Simulation summary

compound  space group  system  theory  remark  result  measured
intermetallic UAuSn  No. 194  (11-20) facet, 10.0 Å film  BEEF-vdW  doubtful: it includes the strain energy of another functional's geometry  γ_surf 0.8 J/m²  -
Ti2Ni-type Hf2Rh  -  -  MACE-MPA-0 (machine-learned potential)  -  enthalpy of formation -0.6 eV atom⁻¹  formation enthalpy = -201 kJ/mol (give or take 0.016)
keatite (SiO2)  No. 96  S-on-O substitution (S_O) (site 1 of 3), 1 in 24  hybrid DFT (HSE06)  -  theoretical widest band gap in the vicinity of the Fermi level 6.090 eV; theoretical ε(lowest unoccupied) − ε(highest occupied) 6.090 eV  undoped SiO2 (amorphous): band gap = 9.1 eV
cesium cadmium thallium chloride CsCdTlCl6  No. 149  (11-20) facet, 13.6 Å film  HISS  -  E_vac − E_VBM 8.8 eV  -
indium arsenide InAs  No. 136  -  hybrid DFT (HSE06)  -  atomic volume 30 Å³ per atom  InAs (F-43m): volume = 27.79 Å³/atom (diffraction)
vanadium oxide V2O5  No. 14  2D slab, 2 layers  HSE06+D3(BJ)  -  electron affinity (EA) 5.9 eV  V2O5 (Pmmn): electron affinity = 6.46 eV
As1 Cu1 Se1  No. 62  neutral vacant Se site (Va_Se), 24-atom cell, from the pure elements  PET-OMat-S (machine-learned potential)  -  E_f 1.8 eV  -
cesium sodium mercury telluride CsNaHgTe2  No. 119  neutral Te-on-Hg antisite (Te_Hg), 45-atom cell, from the pure elements  rSCAN  doubtful: it includes the strain energy of another functional's geometry  E_f 1.2 eV  -